First-principles data

Within PBEsol, PtPd6Ag2 (space group C2/m) is found to have a frequency of the lowest Γ-point optical mode (negative values denote imaginary frequencies) of 74.09 cm^-1. CaZnOS (space group P63mc) was studied in r²SCAN, where its E_form equals -2.10 eV atom⁻¹. Within r²SCANh, Ca substituting for Pt (site 3 of 3) in PtS (space group P42/m) (3.12% Ca) is found to have a calculated widest gap in the density of states around EF of 1.159 eV and a calculated energy separation between the highest filled and lowest empty states of 1.159 eV. In the lab, undoped PtS (P42/mmc) shows an optical gap of 0.8 eV (300 K, direct). Co2FeAl (space group Fm-3m) was studied in HSE06, where its density of states within about 0.4 eV of the Fermi energy equals 0.484 states/eV per atom, its spin polarization near EF equals -42.47 % and its max. atomic spin moment ms equals 3.170 μB. In experiments on CoFe0.5Al0.5 (Pm-3m), the ordered moment is 2.68 μB (film, 10 nm, for Fe, 300 K, XMCD sum rules).